{"compound": "WMoS₂Te₂", "space_group": "P3m1", "method": "rev-vdW-DF2", "lattice constant a [Å]": 3.348, "lattice constant c [Å]": 13.10}
{"compound": "trimagnesium diphosphide (Mg₃P₂)", "space_group": "Pn3̄m", "system": "Se atom occupying a P lattice site, 25% Se", "method": "r²SCAN", "lattice constant a [Å]": 6.048, "mean distance from the doped site to its 6 nearest neighbours [Å]": 2.804, "change in volume per atom [%]": 2.681}
{"compound": "AlF3", "space_group": "Pm-3m", "method": "GGA-PBEsol", "lattice constant a [Å]": 3.608, "density [g/cm³]": 2.969, "mean distance to the nearest neighbour [Å]": 1.804, "mean distance from Al to its 6 nearest neighbours [Å]": 1.804, "observed": "AlF3 (R-3c): density = 3.2 g/cm³"}
{"compound": "SiCO4", "space_group": "P2", "method": "GGA-PBEsol", "lattice constant a [Å]": 4.951, "lattice constant b [Å]": 4.378, "lattice constant c [Å]": 7.935}
{"compound": "InAlS3", "space_group": "R3c", "system": "Br substituting for S, 1 in 18", "method": "GGA-PBE", "lattice constant a [Å]": 6.403, "lattice constant c [Å]": 17.32, "mean distance from the doped site to its 4 nearest neighbours [Å]": 2.923, "change in volume per atom [%]": 3.203}
{"compound": "Mg2Zn3O5", "space_group": "Imm2", "system": "In substituting for Mg, 1 in 6", "method": "r²SCAN", "lattice constant a [Å]": 3.266, "lattice constant b [Å]": 16.30, "lattice constant c [Å]": 4.563, "mean distance from the doped site to its 4 nearest neighbours [Å]": 2.102, "change in volume per atom [%]": 2.887}
{"compound": "niobium tungsten sulfide NbWS₄", "space_group": "P6̄m2", "system": "P atom occupying a S lattice site (next to 3 W), 1 in 16", "method": "PBE+D3(BJ)", "lattice constant a [Å]": 3.234, "lattice constant c [Å]": 11.87, "mean distance from the doped site to its 3 nearest neighbours [Å]": 2.429, "change in volume per atom [%]": -0.391}
{"compound": "titanium molybdenum sulfide TiMoS₄", "space_group": "P6̄m2", "system": "Bi atom occupying a Mo lattice site, 1 in 4", "method": "rev-vdW-DF2", "lattice constant a [Å]": 3.355, "lattice constant c [Å]": 11.94, "mean distance from the doped site to its 6 nearest neighbours [Å]": 2.664, "change in volume per atom [%]": 5.847}
{"compound": "Li-Ru-Ga compound LiRuGa₂", "space_group": "Fm3̄m", "system": "Zn atom occupying a Li lattice site, 1 in 8", "method": "GGA-PBE", "lattice constant a [Å]": 6.082, "mean distance from the doped site to its 8 nearest neighbours [Å]": 2.737, "change in volume per atom [%]": 0.599}
{"compound": "NbTiSiGe", "space_group": "Pmmm", "system": "Ta atom occupying a Nb lattice site (site 1 of 2), 12.5% Ta", "method": "GGA-PBE", "lattice constant a [Å]": 3.614, "lattice constant b [Å]": 4.663, "lattice constant c [Å]": 7.577, "mean distance from the doped site to its 12 nearest neighbours [Å]": 2.859, "change in volume per atom [%]": -0.005}
{"compound": "ZrOS", "space_group": "P213", "system": "N substituting for S, 1 in 8", "method": "GGA-PBEsol", "lattice constant a [Å]": 5.653, "mean distance from the doped site to its 11 nearest neighbours [Å]": 2.804, "change in volume per atom [%]": -1.311}
{"compound": "indium aluminum oxide In₃AlO₆", "space_group": "R3", "system": "Ge atom occupying an In lattice site (site 3 of 3), 8.33% Ge", "method": "r²SCAN", "lattice constant a [Å]": 5.322, "lattice constant c [Å]": 14.01, "mean distance from the doped site to its 6 nearest neighbours [Å]": 1.968, "change in volume per atom [%]": -0.936}
{"compound": "eta-AuSn₄", "space_group": "Ccce", "method": "GGA-PBEsol", "lattice constant a [Å]": 6.489, "lattice constant b [Å]": 11.77, "lattice constant c [Å]": 6.520, "density [g/cm³]": 8.960, "mean distance to the nearest neighbour [Å]": 2.861, "shortest distance between two atoms [Å]": 2.861, "observed": "a = 6.516 Å (298 K, Bond X-ray diffractometry, on the paper's own axes); AuSn4 (Aea2): density = 8.931 g/cm³ (297.8 K, specific gravity of alloy at this composition)"}
{"compound": "Ni₂GeSi", "space_group": "P2₁/m", "method": "GGA-PBEsol", "lattice constant a [Å]": 5.225, "lattice constant b [Å]": 3.368, "lattice constant c [Å]": 5.659, "density [g/cm³]": 7.272, "mean distance to the nearest neighbour [Å]": 2.290, "β of the conventional cell [°]": 90.11}
{"compound": "cadmium zinc telluride CdZnTe₂", "space_group": "P3m1", "method": "GGA-PBE", "lattice constant a [Å]": 4.496, "lattice constant c [Å]": 7.435, "density [g/cm³]": 5.524, "mean distance to the nearest neighbour [Å]": 2.722, "shortest distance between two atoms [Å]": 2.676}
{"compound": "gallium aluminum oxide GaAlO₃", "space_group": "R32", "system": "F atom occupying an O lattice site (site 2 of 2), 8.33% F", "method": "r²SCAN", "lattice constant a [Å]": 4.968, "lattice constant c [Å]": 13.36, "mean distance from the doped site to its 4 nearest neighbours [Å]": 2.116, "change in volume per atom [%]": 4.328}